DFT results

r2SCAN predicts that tetragonal RbV2S2O (P4/mmm, No. 123) has a theoretical band gap of 0.00 eV.

PET-OMAD-S+D3(BJ) (machine-learned potential) predicts that triclinic P4SeO7 (P-1, No. 2) (at 8 gigapascals) has a mean atomic volume of 11.7 Å^3/atom.

HSE06 predicts that monoclinic ordered Ga0.5In1.5NSb (Pm, No. 6) (uniaxial [001] strain of +1.2%) (remark: doubtful: the average over energy may be far from the value at the Fermi level itself, and can even change the other way) has a mean density of states in a window of roughly ±0.2 eV centred on E_F of 0.243 states/eV per atom.

PBEsol gives Zn2As2O7 (P-1) a longitudinal acoustic velocity (polycrystalline average) of 5.687 km s⁻¹, a transverse wave speed c_T in a polycrystalline solid of 2.606 km s⁻¹ and a θ_D^el of 381.7 K.

PBEsol gives monoclinic RuPd5 (C2/m, No. 12) (uniaxial [100] strain of +0.8%) a mean atomic volume of 14.3 Å^3/atom.

LDA predicts that tetragonal Na2LiSbS4 (I-4, No. 82) (same cell size and shape as Na2LiSbSe4) (remark: doubtful) has a conduction-band effective mass of 0.39 m₀.

HSE06 predicts that tetragonal Nd2InNO3 (I4mm, No. 107) has a theoretical band gap of 2.34 eV.

HSE06+D3 predicts that trigonal ordered Mo0.5W0.5S1.75Te0.25 (P3m1, No. 156) (uniaxial [11-20] strain of -0.8%) has a unit cell dimension a of 3.177 Å, a lattice parameter c of 25.52 Å, a ρ_calc of 6.821 g/cc, an average nearest-neighbor distance of 2.411 Å, a minimum first-shell distance around Mo of 2.370 Å and a largest Mo–ligand distance in the first coordination shell of 2.673 Å.

MACE-MPA-0 (machine-learned potential) predicts that monoclinic Hf2TiIrO8 (C2/m, No. 12) (biaxially strained by -4.5% in the (001) plane) has a mean atomic volume of 11.5 Å^3/atom.

HSE06 predicts that monoclinic K2Ga2As3 (P21/c, No. 14) (uniaxial [100] strain of +1.5%) has a unit cell dimension a of 14.06 Å, a lattice parameter b of 6.767 Å, a lattice parameter c of 15.73 Å, a ρ_calc of 3.927 g/cc, an average nearest-neighbor distance of 2.706 Å and a minimum first-shell distance around K of 3.183 Å. Experimentally, K2Ga2As3 (P21/c) has a = 13.782, b = 6.739, c = 15.644 Å (diffraction structure determination, on the paper's own axes).

PBEsol gives wurtz-stannite MgCu2SiSe4 a conduction-band effective mass of 0.12 m₀.

HSE06 predicts that orthorhombic ordered InGaSn0.5Ge0.5Se3 (Amm2, No. 38) has a formation enthalpy of -0.34 eV/atom.

r2SCAN gives monoclinic ordered Sr1.5Ca1.5Pb5 (C2, No. 5) a formation enthalpy of -0.54 eV/atom.

HSE06 gives Y3Ir3Sn (Cmcm) (remark: doubtful: it includes the strain energy of another functional's geometry) a formation enthalpy of -0.90 eV/atom.

HSE06 predicts that orthorhombic CsRbNiI5 (Imm2, No. 44) has a ρ_calc of 4.114 g/cc, an average nearest-neighbor distance of 2.957 Å, a unit cell dimension a of 8.329 Å, a lattice parameter b of 8.408 Å, a lattice parameter c of 10.51 Å and an avg. 1NN shell distance (I site) of 2.625 Å.

GFN1-xTB (tight binding) predicts that hexagonal BP (boron monophosphide) (P63/mmc, No. 194) (biaxially strained by -0.75% in the (0001) plane) (remark: doubtful) has a conduction-band effective mass of 0.26 m₀. Experimentally, unstrained BP (zincblende, F-43m) has an electron mass of 0.67 m_e (300 K).

PBEsol predicts that tetragonal Nb2Ir3Zn (P4/mmm, No. 123) has a formation enthalpy of -0.45 eV/atom.

PBEsol gives orthorhombic CaMn2O5 (Pmmn, No. 59) (remark: not the ground state) a magnetic moment per atom of 0.75 μ_B/atom.

rSCAN gives h-boron nitride (P63/mmc, No. 194) (uniaxial [1-100] strain of -1.2%) (remark: doubtful) a hole effective mass (harmonic mean over directions) of 1.018 m₀.

r2SCAN+SOC predicts that hexagonal CdScAu (P-62m, No. 189) has a mean density of states in a window of roughly ±0.2 eV centred on E_F of 0.661 states/eV per atom.

PET-OMat-S+D3(BJ) (machine-learned potential) gives LuAgSSe (C2/m) a G_VRH of 16.84 GPa, an E_VRH of 45.67 GPa, a ν (Hill average) of 0.356, a longitudinal acoustic velocity (polycrystalline average) of 3.261 km s⁻¹, a transverse wave speed c_T in a polycrystalline solid of 1.542 km s⁻¹ and a θ_D^el of 181.4 K.

WC predicts that tetragonal Pt2CuGa (P4/mmm, No. 123) (remark: doubtful) has a mean Fermi speed of 5.162 10⁵ m/s.

PBEsol predicts that tetragonal Co2Pd2Cu (I4mm, No. 107) has a mean atomic volume of 12.4 Å^3/atom.

PBEsol gives HfPd2Cu (I4/mmm) a mean atomic volume of 14.9 Å^3/atom.